Calculated properties

When the (101) surface of BaS₃Sn₂ (space group P2₁/m) is calculated with r2SCAN+rVV10, the surface energy σ is 0.5 J/m^2.

When Ag₂Pt (space group P3̄m1) is calculated with the bands' velocities (r2SCAN, with PBEsol's spin-orbit correction), the Drude plasma frequency calculated with r2SCAN is 6.67 eV.

We ran r2SCAN on HfSSe₂ (space group P2₁/m) and found that its E_form is -1.3 eV atom⁻¹.

We ran r2SCAN+U on Gd₂MoO₆ (space group C2/c) and found that its phonon mean free path at 50% cumulative lattice thermal conductivity at 300 K (BTE, r2SCAN+U) is 26.2 nm, its four-phonon scattering fraction for heat-carrying modes at 300 K from the Boltzmann transport equation with r2SCAN+U is 5.0 % and its enhancement of lattice thermal conductivity by isotopic purification at 300 K (r2SCAN+U) is 0.4 %.

When AsInO₃ (space group Pnma) is calculated with PBE0, the theoretical direct gap E_g^dir is 4.20 eV, the theoretical band-gap energy (incl. SOC) is 4.05 eV, the mass density is 6.33 g/cc and the decomposition energy ΔE_d (compound minus competing phases) is 68 meV/atom.

When Lu₂SSe₂ (space group Immm) is calculated with derived from AMSET without the carriers' screening of phonons (r2SCAN's bands fitted to HSE06's, with spin-orbit coupling), and from the phonons' Boltzmann equation (r2SCAN+rVV10), the peak p-type ZT at 600 K with the lattice thermal conductivity scaled from 300 K is 0.055.

When Cd₂Cl₇Na₃ (space group Cmc2₁) is calculated with AMSET without the carriers' screening of phonons (r2SCAN's bands fitted to HSE06's, with spin-orbit coupling), the p-type carrier mobility at 900 K computed with AMSET is 0.0 cm² V⁻¹ s⁻¹, the AMSET power factor S²σ at optimal hole doping at 900 K is 0.4 μW/(cm K²), the S (AMSET, p = 10¹⁹ cm⁻³, T = 900 K) is 610 μV/K, the p-type zT_max at 900 K for an assumed κ_lat is 0.03, the AMSET hole mobility along the second-best axis at 900 K is 0.0 cm² V⁻¹ s⁻¹ and the hole POP scattering rate at 900 K (undoped crystal) is 3121.0 per ps.

When N₃Y₂Zr₂ (space group R3̄m) is calculated with PBEsol, the E_form is -1.6 eV atom⁻¹.

We ran r2SCAN+D4 on beta-TaON (space group P21/c) and found that its cell volume per atom is 11 Å3/atom. In the lab, TaON (P21/c) shows a volume of 10.76 Å³/atom (diffraction).

We ran r2SCAN on Cu4(SO4)Te (space group P213) and found that its magnetic moment is 0.0 μ_B/atom.

We ran HSE06+D3 on BiS₂Tl (space group R3̄m) and found that its cell volume per atom is 26 Å3/atom. Measurements on it find a volume of 26.59 Å³/atom (295 K, diffraction).

When HoO₆SbSr₂ (space group P2₁/c) is calculated with r2SCAN, the E_form is -3.0 eV atom⁻¹.

We ran phonons at Γ and the response to a field (r2SCAN+rVV10) on GeS₄Si (space group I4̄) and found that its total (electronic + ionic) dielectric constant passed to AMSET is 7.8 and its effective energy of the polar optical phonons is 41 meV.

We ran HSE06 on Hg3ZrTe2Cl6 (space group P21/c) and found that its theoretical direct gap E_g^dir is 3.81 eV.

When Au₄Cs₁₂Rb₃ (space group Im3̄m) is calculated with r2SCAN, from the optical spectrum, the Drude plasma frequency is 1.29 eV.

We ran r2SCAN, from the optical spectrum on Hf8C3N2 (space group C2/m) and found that its Drude plasma frequency is 3.04 eV.

We ran HSE06 on zinc blende GaP (space group F4̄3m) and found that its lattice thermal conductivity along the most conductive direction at 300 K from the Boltzmann transport equation with HSE06 is 106.38 W m⁻¹ K⁻¹.

We ran r2SCAN on C₂KN₅O₂ (space group P2₁/c) and found that its magnetic moment is 0.0 μ_B/atom.

We ran Boltzmann equation in r2SCAN+rVV10 on Cu₃InTe₄ (space group P4̄m2) (remark: without scattering by electrons; metallic, and in good metals electrons carry most of the heat; the lattice part leaves out scattering by electrons, so may be too high) and found that its lattice thermal conductivity anisotropy ratio κ_max/κ_min at 300 K (BTE, r2SCAN) is 1.50, its lattice contribution to the thermal conductivity along the least conducting axis at 300 K, calculated by solving the BTE with the r²SCAN functional is 4.50 W m⁻¹ K⁻¹ and its average κ_lat (r2SCAN+vdW, 300 K) is 6.01 W m⁻¹ K⁻¹.

We ran r2SCAN+rVV10 on InRb (space group P4/nmm) and found that its mass density is 3.67 g/cc, its decomposition energy ΔE_d (compound minus competing phases) is 174 meV/atom and its cohesive energy is 1.78 eV atom⁻¹.

When Ba₄Co₂O₉ (space group P3̄m1) is calculated with r2SCAN (remark: the magnetic order is undecided), the magnetic moment is 0.0 μ_B/atom.

We ran r2SCAN on Cd₄Se₅Zn (space group I4̄) and found that its magnetic moment is 0.0 μ_B/atom.

When F₆Ga₂H₂Mg (space group C2/m) is calculated with r2SCAN+rVV10, the theoretical E_gap is 5.6 eV.

We ran r2SCAN on C₃PbZr₄ (space group R3̄m) and found that its cell volume per atom is 16 Å3/atom.

We ran r2SCAN on the (041) surface of Ca₂GaN (space group Cmcm) and found that its work function φ is 2.9 eV.

We ran r2SCAN on Mo3B2 (space group P4/mbm) and found that its intrinsic resistivity at 300 K is 22 micro-ohm cm.

When Cd₄HgS₅ (space group I4̄m2) is calculated with r2SCAN, the B_0 is 60 GPa.

When the (010) surface of NiCu3 (space group Cmmm) is calculated with r2SCAN, the work function φ is 4.9 eV.

We ran HSE06, with r2SCAN's spin-orbit correction on Rb2Cd2Si2O7 (space group P-31m) and found that its theoretical band gap energy E_g of the photodiode material is 4.34 eV.

When CoMn₅ (space group Cmmm) is calculated with r2SCAN, the theoretical E_gap is 0.0 eV.

We ran r2SCAN on the (111) surface of B₁₂LiY (space group Fm3̄m) and found that its surface energy σ is 2.0 J/m^2.

We ran r2SCAN on Fe₃GaTa₂ (space group P6₃/mmc) and found that its cell volume per atom is 14 Å3/atom.